crystal	space group	functional	volume [Å³/atom]	experimental value
Na₂AlSi₃O₈(OH)	P1̄	r2SCAN	12.4	volume 12.48 Å³/atom (diffraction)
SrCuSbS₃	P2₁/m	r2SCAN	22.9	-